Computed values

r2SCAN+SOC predicts that PtSe2 (Pnnm) has a volume of 21.0 Å³/atom. As measured, PtSe2 (P-3m1) has a volume of 20.18 Å³/atom (diffraction).
DFT-r2SCAN gives trigonal Sr₃Al₃Ge₂NbO₁₄ (P321, trigonal) (remark: doubtful) a hole mass (harmonic mean over directions) of 3.127 m_e.
rVV10 predicts that Ti2Fe2RhPdAl2 (P-4m2) has an energy of formation of -0.64 eV/atom.
r2SCAN-L predicts that orthorhombic Cd₅Zn₃Cs₂P₂As₄ (Fmm2, orthorhombic) (remark: doubtful: it includes the strain energy of another functional's geometry) has an energy of formation of -0.31 eV/atom.
DFT (LDA) predicts that VWS3Se (P3m1) has a density of states within about 0.4 eV of the Fermi level of 0.408 states/eV per atom, a spin polarisation near the Fermi level of -5.73 % and a largest spin moment on one atom of 0.465 μB.
DFT-HSE06 gives CaSiF6 (R-3) (remark: doubtful: it relaxed to a cell whose proportions differ from the given one's by over 8%) a volume of 14.9 Å³/atom.
M08-HX gives orthorhombic InScTe₃ (Cmc2₁, orthorhombic) (ε_[100] = -3%, uniaxial) a computed band gap of 3.44 eV.
PET-MAD-S 1.6 (machine-learned potential) gives orthorhombic Ag₅Ge (Amm2, orthorhombic) a shear modulus (Hill average) of 19.14 GPa, a Young's modulus (Hill average) of 53.52 GPa, a Poisson's ratio (Hill average) of 0.398, a longitudinal speed of sound in a polycrystal of 3.405 km/s, a transverse speed of sound in a polycrystal of 1.403 km/s and an elastic Debye temperature of 182.4 K.
DFT-r2SCAN gives orthorhombic FeTe (Cmcm, orthorhombic) a net moment of 0.00 μB/atom.
rSCAN gives orthorhombic VCrO₄ (Cmmm, orthorhombic) (remark: doubtful) a net moment of 0.50 μB/atom.
DFT-PBEsol gives orthorhombic Al₃CuCo₄ (Pmmm, orthorhombic) (at p = 1.5 GPa) a density of states within about 0.2 eV of the Fermi level of 0.628 states/eV per atom, a spin polarisation near the Fermi level of -24.79 % and a largest spin moment on one atom of 0.473 μB.
DFT-PBEsol predicts that cubic V₄Co₃SrO₁₂ (Im-3, cubic) has a largest spin moment on one atom of 1.383 μB.
DFT-r2SCAN predicts that rhombohedral ordered Ga₀.₈Al₀.₂P (R3m, rhombohedral) ((0001)-plane biaxial strain: +0.8%) has a hole mass (harmonic mean over directions) of 0.248 m_e.
DFT-HSE06 gives rhombohedral Zn₃Cd₂S₂Te₃ (R3m, rhombohedral) (+2% equibiaxial strain in (0001), other strain components zero) a mean distance to the nearest neighbour of 2.588 Å, a shortest distance from Te to its first shell of neighbours of 2.658 Å and a longest distance from Te to its first shell of neighbours of 2.833 Å.
EAM (force field) gives Zr3Ni4 (I4/mmm) (remark: doubtful: it relaxed to a cell whose proportions differ from the given one's by over 8%) a volume of 15.0 Å³/atom.
rev-vdW-DF2 predicts that monoclinic S (P2₁/c, monoclinic) (at p = 2 GPa) (remark: doubtful) has a mean electron mass of 1.40 m_e.